crystal  space group  case  functional  calculated VBM–CBM gap [eV]  expt.
AgCrSe2 (silver chromium diselenide)  #160  +0.5% equibiaxial strain in (0001)  PBE0  1.57  unstrained AgCrSe2 (ordered layered phase, R3m): band gap 0.5 eV (single crystal, optical conductivity from reflectivity)
AlBN2  #156  -1.2% equibiaxial strain in (0001)  r2SCAN  4.62  -